Calculated properties

When GdPtP (No. 187) is calculated with PBEsol, the volume per atom is 18.9 Å³/atom.

When Sr2CuCrO3S (No. 129) is calculated with r²SCAN, the volume per atom is 14.6 Å³/atom.

We ran PBEsol on trirutile-type NiTa2O6 and found that its volume per atom is 11.2 Å³/atom. As measured, it has a volume of 11.33 Å³/atom (diffraction).

We ran r²SCAN on Cr2O3 (No. 71) (remark: not the ground state) and found that its volume per atom is 10.4 Å³/atom. Experiment gives Cr2O3 (R-3c) a volume of 9.64 Å³/atom (diffraction).

When Na2CrO4 (No. 121) is calculated with r²SCAN, the volume per atom is 17.4 Å³/atom. As measured, Na2CrO4 (Cmcm) has a volume of 13.84 Å³/atom (diffraction).

When Ti2V3Mo2 (No. 12) is calculated with PET-MAD-S 1.6 (machine-learned potential), the volume per atom is 15.0 Å³/atom.

We ran r²SCAN on Sc3GaO (No. 47) and found that its volume per atom is 16.8 Å³/atom.

When CaZn3Ge2 (No. 12) is calculated with r²SCAN, the volume per atom is 18.6 Å³/atom.

We ran PBEsol on ZrPd2Ag (No. 123) and found that its volume per atom is 16.7 Å³/atom.

We ran SevenNet-l3i5 (machine-learned potential) on FeCo4Ge (No. 12) and found that its volume per atom is 11.4 Å³/atom.

When SrGaTaO5 (No. 15) is calculated with PBEsol, the volume per atom is 13.6 Å³/atom.

We ran PBEsol on LaY4Se5 (R-3m) and found that its volume per atom is 23.8 Å³/atom.

We ran PET-OMat-S (machine-learned potential) on CuZnCdInS4 (No. 82) and found that its volume per atom is 22.3 Å³/atom.

When BeCN2 (No. 119) is calculated with r²SCAN, the volume per atom is 9.4 Å³/atom.

We ran PBEsol on Pb3TeO4I2 (Amm2) and found that its volume per atom is 21.9 Å³/atom.

We ran MACE-MPA-0 (machine-learned potential) on VPt6Pd (No. 123) and found that its volume per atom is 15.3 Å³/atom.

We ran r²SCAN on AlS (No. 225) and found that its volume per atom is 17.1 Å³/atom.

When Cu2Ag3PdSn2 (No. 6) is calculated with PBEsol, the volume per atom is 16.3 Å³/atom.

We ran r2SCAN+rVV10 on SnGeSeTe (Pm) and found that its volume per atom is 28.0 Å³/atom.

When BaMgZr2O6 (No. 121) is calculated with r²SCAN, the volume per atom is 13.3 Å³/atom.

When TiAg2 (No. 129) is calculated with r²SCAN, the volume per atom is 17.2 Å³/atom.

When La2GaSi5 (No. 38) is calculated with PET-MAD-S 1.6 (machine-learned potential), the volume per atom is 19.8 Å³/atom.

When NaInP (No. 2) is calculated with HSE06, the volume per atom is 25.2 Å³/atom.

When Zn2SnSiN4 (Pmn21) is calculated with PBEsol, the volume per atom is 11.7 Å³/atom.

When Zn2HgO3 (No. 12) is calculated with HSE06, the volume per atom is 12.1 Å³/atom.

When Ra2ZrO4 (No. 139) is calculated with PET-MAD-S 1.6 (machine-learned potential), the volume per atom is 18.2 Å³/atom.

When MoNb2AlC3 (No. 8) is calculated with PBEsol, the volume per atom is 11.5 Å³/atom.

We ran PET-MAD-S 1.6 (machine-learned potential) on Au5BiS4 (No. 2) and found that its volume per atom is 23.8 Å³/atom.

When MoIr (No. 123) is calculated with r²SCAN, the volume per atom is 14.8 Å³/atom. Measurements on MoIr (Pmma) find a volume of 14.64 Å³/atom (diffraction).

We ran MACE-MPA-0 (machine-learned potential) on Sc4Si2C (Fmmm) and found that its volume per atom is 18.6 Å³/atom.

We ran r2SCAN+rVV10 on CaCr2B6 (No. 71) and found that its volume per atom is 9.1 Å³/atom.

We ran r²SCAN on BeCdSn2As4 (No. 121) and found that its volume per atom is 25.1 Å³/atom.